DFT results

With r2SCAN-L, we obtain for Zn(Cu) in Cu2GeHgS2Te2 in Fmm2 (1 of 8 replaced) (remark: doubtful: it includes the strain energy of another functional's geometry) a substitutional energy of -0.29 eV.
With rVV10, we obtain for a freestanding sheet of ordered PtSe1.5Te0.5 in Pm (2-layer stack) a cleavage energy Ecl of 0.59 J/m2.
With HSE06 hybrid DFT, we obtain for the (010) facet of barium nickel fluoride (BaNiF4) in Cmc21 (slab thickness = 14.4 Å) a net magnetization of 0.33 μ_B/atom.
Calculations on Au(Pd) in PPdSc in P31m (1 of 9 replaced) with HISS (remark: doubtful: the average over energy may be far from the value at the Fermi level itself, and can even change the other way) yield a density of states within about 0.4 eV of the Fermi energy of 0.135 states/eV per atom.
With TPSS, we obtain for Ti(Pt) in L12 AlPt3 (with 8.33% titanium) a density of states within about 0.4 eV of the Fermi energy of 0.388 states/eV per atom.
With LAK, we obtain for the (100) surface of Hg2SeTe in Pmn21 (9.0 Å film) (remark: doubtful: it includes the strain energy of another functional's geometry) a surface energy of 0.12 J/m2.
Calculations on Ru2Sn3Ti3 in P-62m with MACE-MPA-0 (machine-learned potential) (remark: without LO-TO splitting) yield a highest phonon wavenumber at q = 0 (without LO–TO splitting) of 217 cm-1.
Calculations on Cl substituting for S (site 2 of 4) in Sn2WMoS8 in P-6m2 (12.5% Cl) with r2SCAN+rVV10 yield a unit-cell edge length a of 3.386 angstrom, a unit-cell parameter c of 24.79 angstrom, an average nearest-neighbor distance at the 3-coordinate dopant site of 2.606 angstrom and a change in average atomic volume of 1.506 %.
Calculations on Se(Pb) (site 1 of 2) in lead(II,IV) oxide (Pb3O4) in Pbam (1 of 12 replaced) with r2SCAN meta-GGA (remark: doubtful) yield a unit-cell edge length a of 6.998 angstrom and an average nearest-neighbor distance at the 6-coordinate dopant site of 2.275 angstrom.
Calculations on GaMn2V in Fm-3m with r2SCAN meta-GGA (remark: doubtful) yield a net magnetization of 1.11 μ_B/atom. Experiment gives it a saturation moment per atom of 0.47 μB (polycrystal, 5 K, magnetometry).
With PET-OMAD-S (machine-learned potential), we obtain for the (001) facet of Cu4Pt in I4/m (slab thickness = 5.5 Å) a surface energy of 1.89 J/m2.
Calculations on SrFe2O6 in P-31m with SevenNet-l3i5 (machine-learned potential) (remark: not the ground state) yield an elastic stiffness coefficient c44 of 34.27 GPa, a largest normal-mode wavenumber at the simulation cell's Brillouin-zone center of 564.2 cm-1, a Poisson's ratio νH in the Hill approximation of 0.322, a longitudinal wave speed cL in a polycrystal of 5.491 km/s, a polycrystalline transverse sound velocity of 2.811 km/s and a θD from the mean sound velocity of 398.6 K.